{"compound": "MoPt₅Si", "space_group": "P4/mmm, no. 123", "method": "r2SCAN", "volume [Å³/atom]": 15.4}
{"compound": "YPdPt₂", "space_group": "P4/mmm, no. 123", "method": "LDA", "volume [Å³/atom]": 16.3}
{"compound": "Ta2O5", "space_group": "Pm-3m", "method": "HSE06", "volume [Å³/atom]": 31.7, "expt.": "Ta2O5 (Pmmm): volume = 12.73 Å³/atom (diffraction)"}
{"compound": "tetragonal SiS₂", "method": "r2SCAN", "volume [Å³/atom]": 22.3, "expt.": "volume = 21.34 Å³/atom (diffraction)"}
{"compound": "Ca₂Ni₁₇", "space_group": "R3̄m, no. 166", "method": "r2SCAN", "volume [Å³/atom]": 12.3}
{"compound": "CsIrTe₂", "space_group": "R3̄m, no. 166", "method": "r2SCAN+rVV10", "volume [Å³/atom]": 30.3}
{"compound": "HfMnNi4", "space_group": "F-43m", "method": "r2SCAN", "volume [Å³/atom]": 12.6}
{"compound": "CaHf(BO₃)₂", "space_group": "R3̄, no. 148", "method": "r2SCAN", "volume [Å³/atom]": 11.2}
{"compound": "HfZrO₂Se₂", "space_group": "P2₁, no. 4", "method": "r2SCAN", "volume [Å³/atom]": 16.5}
{"compound": "Mg24CrV5O30", "space_group": "C2/m", "method": "r2SCAN+U", "volume [Å³/atom]": 9.5}
{"compound": "LiAg2CeF6", "space_group": "Fm-3m", "method": "r2SCAN+U", "volume [Å³/atom]": 14.6}
{"compound": "Pb2Sc7N6", "space_group": "P63/mmc", "method": "r2SCAN+rVV10", "volume [Å³/atom]": 14.1}
{"compound": "FeCo₂BeSi₂", "space_group": "Cmmm, no. 65", "method": "r2SCAN", "volume [Å³/atom]": 9.8}
{"compound": "Ba2Sc5Al3O2", "space_group": "I4/mmm", "method": "PBEsol", "volume [Å³/atom]": 21.8}
{"compound": "Ba₂(O₂)₅", "space_group": "C2/m, no. 12", "method": "r2SCAN+rVV10", "volume [Å³/atom]": 15.3}
{"compound": "CsBe₄P₃", "space_group": "P4/mmm, no. 123", "method": "r2SCAN", "volume [Å³/atom]": 17.1}
{"compound": "Ti₂BC", "space_group": "P2₁/m, no. 11", "method": "r2SCAN", "volume [Å³/atom]": 10.7}
{"compound": "LiNb₆O₁₂", "space_group": "C2/c, no. 15", "method": "r2SCANh", "volume [Å³/atom]": 11.2}
{"compound": "KClF", "space_group": "I4/mmm", "method": "r2SCAN", "volume [Å³/atom]": 21.8}
{"compound": "LiAlO2", "space_group": "I41/amd", "method": "r2SCAN", "volume [Å³/atom]": 7.8, "expt.": "LiAlO2 (P41212): volume = 10.43 Å³/atom (345 K, diffraction)"}
{"compound": "BiMgO3", "space_group": "R3", "method": "r2SCAN", "volume [Å³/atom]": 12.6}
{"compound": "MgV₂O₆", "space_group": "C2/c, no. 15", "method": "r2SCAN", "volume [Å³/atom]": 13.5, "expt.": "MgV2O6 (C2/m): volume = 11.28 Å³/atom (diffraction)"}
{"compound": "Ca₂Sn₃GeP₄", "space_group": "C2/m, no. 12", "method": "r2SCAN", "volume [Å³/atom]": 23.8}
{"compound": "GeSeCl₂", "space_group": "Pna2₁, no. 33", "method": "HSE06", "volume [Å³/atom]": 37.3}
{"compound": "Zr₃Ru₂Ag₂", "space_group": "I4/mmm, no. 139", "method": "r2SCAN", "volume [Å³/atom]": 18.2}
{"compound": "Zr₆Nb₂C₇", "space_group": "P4₃32, no. 212", "method": "r2SCAN", "volume [Å³/atom]": 13.4}
{"compound": "CsMg₆Ti₁₁Cd₃ZnB₃₀", "space_group": "P31m, no. 157", "method": "r2SCAN", "volume [Å³/atom]": 12.1}
{"compound": "Hf₃Zr₃Mo₄N₆S₈Br₄F₂", "space_group": "P1, no. 1", "method": "r2SCAN", "volume [Å³/atom]": 19.4}
{"compound": "SrPtZn", "space_group": "Pnma, no. 62", "method": "r2SCAN", "volume [Å³/atom]": 21.8}
{"compound": "Al2HfO5", "space_group": "Cmcm", "method": "HSEsol", "volume [Å³/atom]": 10.8}
{"compound": "CsRbMo₃Tc₃Sb₃Se₃", "space_group": "P2₁/m, no. 11", "method": "r2SCAN+rVV10", "volume [Å³/atom]": 26.2}
{"compound": "Ba2Bi", "space_group": "I4/mmm", "method": "r2SCAN+rVV10", "volume [Å³/atom]": 44.3}